Se4Sn2Sr (Fdd2) by B3LYP (remark: it relaxed far from the starting structure) → formation energy -0.94 eV per atom
CdI2-type FeI2 by HSE06, corrected for spin-orbit coupling → formation energy -0.69 eV per atom; vs experimental value: formation enthalpy = -116 kJ/mol (trigonal)
pyrite-type OsS2 (Pa-3) by rVV10 → formation energy -0.39 eV per atom; vs experimental value: formation enthalpy = -35.3 kcal/mol (298 K)
Al2O4Sr (P21) by revTPSS → formation energy -3.08 eV per atom; vs experimental value: formation enthalpy = -2338.9 kJ/mol, or -3.463 eV/atom (α, 298 K)
OPb (P4/nmm) by r2SCAN, corrected for spin-orbit coupling → formation energy -1.13 eV per atom; vs experimental value: formation enthalpy = -217.3 kJ/mol, or -1.126 eV/atom (litharge, 298 K)
C15 ErPt2 by vdW-DF2 → formation energy -1.09 eV per atom; vs experimental value: formation enthalpy = -323.3 kJ/mol (powder, direct synthesis calorimetry)
Ge2Hf3 (P4/mbm) by r2SCAN+rVV10 → formation energy -0.79 eV per atom
Heusler LiPd2Ge (Fm-3m) by r2SCAN+D4 → formation energy -0.59 eV per atom
δ-NTa by AM05 → formation energy -0.96 eV per atom; vs experimental value: NTa (phase not stated): formation enthalpy = -58.2 kcal/mol, or -1.26 eV/atom (298 K)
A15 AuNb3 by optB86b-vdW → formation energy -0.11 eV per atom
CuK2NbS4 (Fddd) by rVV10 → formation energy -1.12 eV per atom
BrCdHgS (Cmmm) by B3LYP → formation energy -0.30 eV per atom
CrF2 (P21/c) by B3LYP → formation energy -2.93 eV per atom; vs experimental value: formation enthalpy = -778 kJ/mol (298 K)
Mn5Si3-type Zr5Si3 (P63/mcm) by GGA-PBEsol → formation energy -0.89 eV per atom; vs experimental value: formation enthalpy = -613 kJ/mol
celestine (SrSO4) (Pnma) by PBE0 → formation energy -2.32 eV per atom; vs experimental value: formation enthalpy = -2.496 eV/atom (celestite, 298 K)
AlClO (Pmmn) by optB88-vdW → formation energy -2.65 eV per atom; vs experimental value: formation enthalpy = -794.8 kJ/mol (powder, 298 K, solution calorimetry)
tetragonal spinel LiNbO4Zn by HSE → formation energy -2.35 eV per atom
cubic KNbO3 by r2SCAN0 → formation energy -2.78 eV per atom; vs experimental value: KNbO3 (orthorhombic perovskite, Amm2): formation enthalpy = -1336 kJ/mol (powder, 298 K, oxide melt solution calorimetry with thermochemical cycle)
Ga3O14Si2Sr3Ta (P321) by r2SCAN+D3 → formation energy -2.96 eV per atom
ZnSc2S4 (Fd-3m) by HSE → formation energy -1.80 eV per atom
rock-salt BaSe by r2SCAN-L → formation energy -2.30 eV per atom; vs experimental value: formation enthalpy = -89 kcal/mol (298.15 K)
CrP4 (C2/c) by GGA-PBE → formation energy -0.32 eV per atom
As2Zn3 (P42/nmc) by r2SCAN0 → formation energy -0.30 eV per atom; vs experimental value: formation enthalpy = -136 kJ/mol
perovskite KO3Ta by r²SCAN → formation energy -2.92 eV per atom; vs experimental value: formation enthalpy = -1408 kJ/mol (perovskite, powder, calorimetry)
CsI3Sn (Pnma) by HSEsol (remark: it relaxed far from the starting structure) → formation energy -1.02 eV per atom
orthorhombic Ca2Ge by optB86b-vdW → formation energy -0.69 eV per atom
H3KO6Se2 (Pbcn) by HSE → formation energy -1.05 eV per atom; vs experimental value: formation enthalpy = -1329.1 kJ/mol (polycrystal, 298.15 K, solution calorimetry)
cubic perovskite O3SrTi by vdW-DF-cx → formation energy -3.34 eV per atom; vs experimental value: formation enthalpy = -1672.4 kJ/mol (298 K)
zircon-type CrO4Y by vdW-DF2 → formation energy -3.00 eV per atom
GeS3Sn (P21/c) by vdW-DF-cx → formation energy -0.42 eV per atom
LuRh2 Laves phase by LAK → formation energy -0.73 eV per atom
n = 2 Ruddlesden–Popper O7Sr3Ti2 by vdW-DF-cx → formation energy -3.29 eV per atom